DFT results

HSE06 predicts that rhombohedral TaBiTe$_{4}$ (R$\bar{3}$m) has a theoretical energy band gap of 0.00 eV. SevenNet-l3i5 (machine-learned potential) gives monoclinic SnGe$_{3}$Si$_{2}$N$_{8}$ (Pm) a volume per atom of 12.6 Å^3/atom. TPSS gives rhombohedral Cr$_{2}$ZrHf$_{2}$N$_{5}$ (R3m) (+1% biaxial strain in the (0001) plane) a magnetic moment per atom of 0.48 Bohr magnetons per atom. SevenNet-l3i5 (machine-learned potential) predicts that orthorhombic CrTiN$_{2}$ (Pmm2) (remark: without LO-TO splitting) has a highest Γ-point phonon frequency of 669 cm-1. PBE predicts that trigonal BiCuO$_{2}$ (P3m1) (at 4 GPa) has a volumetric change of -4.913 %. GW (G0W0 from LDA) gives h-boron nitride (-1% biaxial strain in the (0001) plane) a theoretical energy band gap of 5.03 eV. Experimentally, unstrained BN (hexagonal, P63/mmc) has a band gap of 6.4 eV (approximate). PBEsol gives trigonal lithium gallium sulfide (LiGaS$_{2}$) (P$\bar{3}$m1) (+3% biaxial strain in the (0001) plane) a lowest ω$_{opt}$(Γ) (< 0 if imaginary) of 125.8 cm-1, an average high-frequency dielectric constant of 7.561, a long-wavelength index of refraction (isotropic average) of 2.750 and a birefringence Δn (n$_{e}$ − n$_{o}$) of -0.278. LAK predicts that iridium (Ir) has an electronic DOS in a window of about ±0.2 eV centered on the Fermi energy of 0.896 states/eV per atom, a mean magnitude of the group velocity on the Fermi surface of 8.049 10⁵ m/s, a Voigt–Reuss–Hill shear modulus of 217.2 GPa, a VRH Young's modulus of 532.5 GPa, an elastic modulus C$_{11}$ of 560.0 GPa and an elastic modulus C$_{12}$ of 205.0 GPa. In experiments on it, the shear modulus is 200 GPa, the Young's modulus is 538 GPa (293 K), the C11 is 580 GPa (fcc, 298 K) and the C12 is 242 GPa (single crystal, 300 K). PBE gives orthorhombic In<sub>6</sub>AlGaS<sub>8</sub> (No. 38) a volume per atom of 27.3 Å^3/atom. r2SCAN predicts that trigonal Cd$_{3}$SeTe$_{2}$ (P3m1) (+2% uniaxial strain along [0001]) has an E$_{strain}$ of 2.218 meV per atom and a σ$_{uniaxial}$ (tensile > 0) of 1.152 GPa. MACE-MPA-0 (machine-learned potential) predicts that tetragonal Al$_{2}$CoNiRu (I4mm) (remark: without LO-TO splitting) has a highest Γ-point phonon frequency of 343 cm-1. PBE gives AlTiTaO6 (P42nm) a lattice parameter a of 4.623 angstrom, a length of lattice vector c of 8.927 angstrom, a density ρ of 6.124 g/cm^3 and a mean nearest-neighbor separation of 1.941 angstrom. PBEsol predicts that Ta3VSe10 (Cm) (+1% biaxial strain in the (001) plane) has a maximum first-shell bond length around selenium of 2.585 angstrom and a lattice strain perpendicular to the (001) planes of -1.074 %. r2SCAN predicts that orthorhombic In$_{2}$CuAg (Pmm2) (at 16 GPa) has a theoretical energy band gap of 0.00 eV. PBE predicts that orthorhombic Ti$_{9}$ZrGe$_{6}$ (Amm2) (at 6 GPa) has a volume per atom of 16.0 Å^3/atom. PBEsol predicts that InScO3 (R32) has a volume per atom of 12.2 Å^3/atom. rev-vdW-DF2 gives orthorhombic TaBiSn$_{2}$O$_{6}$ (Pmm2) a CBM effective mass of 0.60 mₑ. rev-vdW-DF2 gives Sn4S2SeTe (Pm) (-1% biaxial strain in the (100) plane) a volume per atom of 27.5 Å^3/atom. PBEsol0 gives InAl3P4 (P3m1) (+3% biaxial strain in the (11-20) plane) a theoretical energy band gap of 2.49 eV. PW91 gives trigonal Nb$_{4}$Zr$_{2}$C$_{3}$ (P$\bar{3}$m1) (remark: doubtful: it includes the strain energy of another functional's geometry) a formation energy per atom of -0.58 eV atom⁻¹. GW (G0W0 from PBE) predicts that orthorhombic MgCaAsBr (Pmm2) has a theoretical energy band gap of 1.98 eV. PBEsol predicts that zinc blende silicon carbide (-2% biaxial strain in the (111) plane) has an E$_{strain}$ of 16.10 meV per atom and an average in-plane normal stress (+ tensile, − compressive) of -12.86 GPa. PBE predicts that tetragonal InPS$_{4}$ (I$\bar{4}$) (+1% uniaxial strain along [100]) has a lowest ω$_{opt}$(Γ) (< 0 if imaginary) of 75.64 cm-1, an average high-frequency dielectric constant of 5.328 and a long-wavelength index of refraction (isotropic average) of 2.308. In experiments on unstrained InPS4 (I-4), the refractive index is 2.3784 (at 577 nm, in the basal plane). PBE predicts that tetragonal Ru$_{3}$Pt$_{2}$ (I4/mmm) (+0.8% biaxial strain in the (001) plane) has an electronic DOS in a window of about ±0.2 eV centered on the Fermi energy of 1.176 states/eV per atom, an E$_{strain}$ of 2.596 meV per atom and an average in-plane normal stress (+ tensile, − compressive) of 3.543 GPa.